Simulation summary

DFT-PBEsol run on FePd₂Pt₂ (space group #8) finished: volume = 14.3 Å³/atom
DFT-r2SCAN run on SrMg₂Rh₂ (space group #127) finished: volume = 18.8 Å³/atom
DFT-PBEsol run on Mn₂Pd₃Au₆ (space group #12) finished: volume = 15.7 Å³/atom
DFT-PBEsol run on YNi₂In (space group #194) finished: volume = 17.1 Å³/atom
DFT-r2SCAN run on Sc₂Pt₄AlGe (space group #38) finished: volume = 16.5 Å³/atom
PET-OMat-S (machine-learned potential) run on ScVAsPO₈ (space group #8) finished: volume = 12.2 Å³/atom
r2SCAN+D3(BJ)-ATM run on Pd₅Sn₂ (space group #72) finished: volume = 16.6 Å³/atom
r2SCAN+rVV10 run on NiIn₆Bi₂ (space group #189) finished: volume = 25.3 Å³/atom
DFT-PBEsol run on Cs₄Cu₃NiAs₄ (space group #1) finished: volume = 29.7 Å³/atom
vdW-DF2 run on Ti₄FeRu₃Al₈ (space group #215) finished: volume = 14.9 Å³/atom
SevenNet-l3i5 (machine-learned potential) run on CaNiSnGe₂ (space group #42) finished: volume = 20.5 Å³/atom
DFT-PBEsol run on Ag₄TeSe₅ (space group #87) finished: volume = 20.9 Å³/atom
MACE-MPA-0 (machine-learned potential) run on Cs2CdGeSO3 (space group P1) finished: volume = 23.6 Å³/atom
PET-OMat-S (machine-learned potential) run on Zn₄Sn₄PNAs₆ (space group #1) finished: volume = 24.0 Å³/atom
DFT-PBEsol run on ScPtGaAl (space group #36) finished: volume = 16.8 Å³/atom
DFT-HSE06 run on Al₂Te₅ (space group #87) finished: volume = 32.7 Å³/atom
r2SCAN+D3(BJ) run on YLuLa₆O₂ (space group #51) finished: volume = 27.2 Å³/atom
DFT-r2SCAN run on Ta4Pt4Si3Ge (space group Pm) finished: volume = 15.3 Å³/atom
MACE-MPA-0 (machine-learned potential) run on Lu₂TaNbO₈ (space group #3) finished: volume = 12.1 Å³/atom
MACE-MPA-0 (machine-learned potential) run on CoTiRhSe₄ (space group #8) finished: volume = 18.2 Å³/atom
PBEsol+D3 run on Cs₄Ga₂H₈ClF (space group #139) finished: volume = 21.9 Å³/atom
DFT-PBEsol run on NbPd (space group C2/m) finished: volume = 16.0 Å³/atom
DFT-r2SCAN run on NbCu₂Al (space group #123) finished: volume = 13.8 Å³/atom
PET-OMat-S (machine-learned potential) run on Nb₄Sn₃ (space group #139) finished: volume = 19.9 Å³/atom
PET-MAD-S 1.6 (machine-learned potential) run on Ba2SnP2 (space group P21/c) finished: volume = 32.0 Å³/atom
DFT-PBEsol run on NbRu₂Al (space group #123) finished: volume = 14.4 Å³/atom; vs experiment: NbRu2Al (Fm-3m): volume = 14.43 Å³/atom (diffraction)
PET-OMAD-S (machine-learned potential) run on Sr₂Sn₂Bi (space group #65) finished: volume = 32.5 Å³/atom
DFT-r2SCAN run on Si₅Ge₃Sn₂ (space group #8) finished: volume = 23.5 Å³/atom
SCAN+rVV10 run on AlIn₂GaSe₂S₂ (space group #8) finished: volume = 24.3 Å³/atom
DFT-r2SCAN run on nickel germanide (space group #129) finished: volume = 13.0 Å³/atom; vs experiment: NiGe (Pnma): volume = 13.40 Å³/atom (diffraction)
r2SCAN+rVV10 run on W₂SnS₅Te (space group #8) finished: volume = 21.7 Å³/atom
MEAM (force field) run on NiFe (space group #10) finished: volume = 11.5 Å³/atom; vs experiment: NiFe (P4/mmm): volume = 11.49 Å³/atom (diffraction)